Simulation summary

Pt$_2$Ca$_3$ [P4/mbm] / r2SCAN meta-GGA / minimum anti-site pair energy 2.07 eV
BeZn$_{20}$S$_{20}$ [P1] / r2SCAN meta-GGA / net spin moment 0.00 μB per atom
NbNiO$_3$ [P-1] / HSE06 hybrid DFT / computed smallest valence-to-conduction band separation at the same k-point 1.50 eV / computed band gap including spin-orbit coupling 1.45 eV
LiNbO3-type nickel titanium trioxide (10-14) surface / r2SCAN+U / E$_{surf}$ 1.53 J/m²
HfY$_2$Te$_4$S [Pnma] / HSE06 hybrid DFT / computed smallest valence-to-conduction band separation at the same k-point 1.25 eV / computed band gap including spin-orbit coupling 1.00 eV
NaAlI4 [Pnma] / r2SCAN+rVV10 / cell volume per atom 39.6 A^3/atom [experiment: volume = 41.29 Å³/atom (diffraction)]
GaZnHf$_2$Ge$_2$ [Immm] / r2SCAN meta-GGA / net spin moment 0.00 μB per atom
TaSc$_2$S$_6$ (001) surface [C2/m] / r2SCAN+D4 (remark: perhaps lowered by a distortion) / E$_{surf}$ 0.25 J/m²
Mg5Cd3Hf4O16 [C2], gap: HSE06, wavelength: 589, thickness: 500 / r2SCAN+rVV10 / computed Kane energy E$_P$ of the lowest direct interband transition 6.26 eV
Ir$_4$Ba$_{11}$O$_{24}$ [I4$_1$/a] / HSE06 hybrid DFT / computed smallest valence-to-conduction band separation at the same k-point 0.99 eV
Hf$_3$GaB$_3$Bi$_2$ (0001) surface [P321] / r2SCAN meta-GGA / ΔE$_{ads}$ of undissociated H$_2$O at the r²SCAN level -0.14 eV
Sc$_{23}$CmTe$_{12}$S$_{24}$ [Pmm2] / r2SCAN+rVV10 / formation enthalpy -1.93 eV per atom